crystal; space group; case; theory; remark; result; measured
ordered Na₀.₅Li₀.₅Ta₀.₅Nb₀.₅O₃; R3; (0001) in-plane biaxial strain of +1.5%; PET-OMat-S (machine-learned potential); -; volume 12.1 Å³ per atom; -
FeNiHg4; P6222; -; PBE; -; net moment 0.49 μB per atom; -
Ba₂VNbO₆ (barium vanadium niobium oxide); P4/mmm; -; PBE; doubtful: it includes the strain energy of another functional's geometry; energy of formation -2.78 eV per atom; -
Zn2SnGeO6; R3; -; MACE-MPA-0+D3(BJ) (machine-learned potential); -; volume 10.9 Å³ per atom; -
TiWAl₂Co₂ intermetallic; Pm; -; AM05; doubtful: it includes the strain energy of another functional's geometry; energy relative to the Imm2 order 15.43 meV/atom; -
cubic perovskite cesium calcium tribromide; -; -; TASK; -; computed smallest direct gap 6.769 eV; -
wurtzite SiGe; P63mc; -; Tersoff (force field); -; "shear modulus (Hill average) 56.95 GPa; Young's modulus (Hill average) 140.0 GPa; energy relative to the Imm2 structure 2.63 meV/atom; Poisson's ratio (Hill average) 0.230; Vickers hardness (empirical estimate) 8.599 GPa; longitudinal speed of sound in a polycrystal 6.424 km/s"; -
PbGe₄S₅; I4/mmm; -; PBEsol; -; "density 5.263 g/cm³; mean distance to the nearest neighbour 2.558 Å; lattice constant a 3.885 Å; lattice constant c 27.51 Å; mean distance from the Ge site to its 6 nearest neighbours 2.732 Å"; -
Cd3MgS2Se2; Cmm2; -; PBEsol; without LO-TO splitting; top optical phonon 327 cm⁻¹; -
ZrSSe; C2/m; [010] axis strained uniaxially by +0.75%; GFN1-xTB (tight binding); doubtful: it relaxed to a cell whose proportions differ from the given one's by over 8%; "energy relative to the unstrained cell 0.244 meV/atom; uniaxial stress, positive in tension 0.471 GPa"; -
Cr₂HfCN₂; I4/mmm; shear strain of +2.25% between the [110] and [001] directions; PBE; not the ground state; net moment 0.88 μB per atom; -
InP; P63/mmc; -; SevenNet-l3i5 (machine-learned potential); -; bulk modulus 68 GPa; InP (cubic, F-43m): bulk modulus = 71 GPa
Cu3Au-type TaIr₃; -; -; PBEsol; -; lowest optical phonon at the zone centre (negative if imaginary) 129.9 cm⁻¹; -
cubic diamond (carbon); -; (001) in-plane biaxial strain of -2%; LDA; -; volume 5.4 Å³ per atom; unstrained C (Fd-3m): volume = 5.67 Å³/atom (323 K, diffraction)
Au₉InSn₂ intermetallic; P2; (001) in-plane biaxial strain of +2.4%; r2SCAN; doubtful; energy relative to the unstrained cell 4.917 meV/atom; -
w-indium mononitride; -; (112̄0) in-plane biaxial strain of -0.75%; PBEsol; -; "energy relative to the unstrained cell 1.254 meV/atom; mean in-plane stress, positive in tension -1.601 GPa"; -